Simulation summary

r2SCAN+rVV10 predicts that Ca2InSb13 (Fm-3m) has a hyperbolic bandwidth of 0.00 eV, a chroma √(a*² + b*²) of 4, a CIELAB lightness of 94, an a* (+ red, − green) of 0.00, a b* color value (+ yellow, − blue) of 4 and a smallest eigenvalue of the plasma frequency tensor of 4.69 eV. HSE06+D3 gives MoSe2 (R3m) (remark: without LO-TO splitting) a top zone-centre optical mode of 375 cm⁻¹. As measured, MoSe2 (bilayer, P63/mmc) has a highest zone-centre phonon of 354 cm⁻¹ (few layers, 2 layers, 4 K, near-resonant Raman). DFT (r2SCAN) predicts that NaCa2Lu2AsS4 (C2/m) has a G-modulus of 45 GPa and a Young's modulus of 109 GPa. DFT (r2SCAN) predicts that a (150) slab of Sc3SiSe2 (Immm) has a work function of 3.34 eV. DFT (r2SCAN) gives a (11-1) slab of LaAsO (P2_1/m) a work function of 3.76 eV. Boltzmann equation in PET-MAD, on a structure that the potential relaxed and DFT didn't predicts that ZnIn3SnP5 (P1) (temperature: 300) has an average phonon thermal conductivity at 300 K from Boltzmann transport with an ML potential of 34.09 W m-1 K-1, a maximum directional lattice thermal conductivity κ_lat at T = 300 K (BTE with MLIP force constants) of 34.85 W m-1 K-1, a phonon thermal conductivity κph in the direction where it is lowest, from the Boltzmann equation with an ML potential at 300 K of 33.35 W m-1 K-1, a κph anisotropy ratio (max/min, 300 K, MLFF + BTE) of 1.04, a directionally averaged lattice thermal conductivity κL of the isotopically pure crystal at 300 K from the phonon BTE with an ML potential of 35.64 W m-1 K-1 and a MLIP-predicted mean relative line width of the phonon modes at 300 K from the Peierls-Boltzmann equation of 0.35 %. r2SCAN+U predicts that Cs2Cu2GeO4 (Fddd) has a formation energy of -1.45 eV/atom. Boltzmann equation in r2SCAN predicts that VF2 (Pa-3) (temperature: 300) has a mean fractional phonon linewidth ⟨Γ/ω⟩ at T = 300 K from r²SCAN of 1.0 % and an off-diagonal share of the lattice thermal conductivity at 300 K from r2SCAN Boltzmann transport of 2.50 %. DFT (r2SCAN) predicts that ZnBe2O3 (Cmc21) (temperature: 300) has a highest principal lattice thermal conductivity (LTC) at 300 K from an r2SCAN phonon BTE calculation of 34.13 W m-1 K-1, a κL (avg., isotopically pure, 300 K, r2SCAN-BTE) of 32.97 W m-1 K-1, a 4-phonon to total scattering rate ratio for heat-carrying modes (phonon BTE, r2SCAN, 300 K) of 4.4 %, a Λ50 at 300 K (phonon BTE, r2SCAN) of 293.0 nm, a κ_lat along the a axis at 300 K from the phonon Boltzmann equation in r2SCAN of 28.74 W m-1 K-1 and a lattice thermal conductivity along the b axis at 300 K (BTE, r2SCAN) of 32.36 W m-1 K-1. DFT (r2SCAN) gives CsLiSi2Te3 (R3c) (remark: without LO-TO splitting) a top zone-centre optical mode of 319 cm⁻¹. r2SCAN+U gives LaMoO3 (Pnma) (gap: HSE06, wavelength: 589, thickness: 500) a theoretical Kane energy EP of the lowest direct interband transition of 0.04 eV. r2SCAN+U predicts that a (11-3) slab of SrLaMnNbO6 (Pc) has a γ_surf of 1.16 J/m2. DFT (r2SCAN) predicts that Co5Ga8 (I4_1/a) has a D_calc of 8.13 g/cm³, an E_coh of 3.65 eV/atom and a DOS(EF) of 0.262 per eV per atom. DFT-PBEsol predicts that a (010) slab of Cs2Bi2V2WO12 (C2/c) has a valence band maximum below the vacuum level of 5.78 eV. perturbation theory (r2SCAN) gives Sb2Te3 (P-3m1) (temperature: 600, bands: hse06, carriers: electrons, doping: 19) an ε∞ used in AMSET of 29.4. Boltzmann equation in r2SCAN+U gives KNiO2 (C2/m) (temperature: 300) a r2SCAN+U average phonon linewidth-to-frequency ratio at 300 K of 2.7 % and a relative contribution of phonon coherences to the lattice thermal conductivity at 300 K (BTE, r2SCAN+U) of 4.83 %.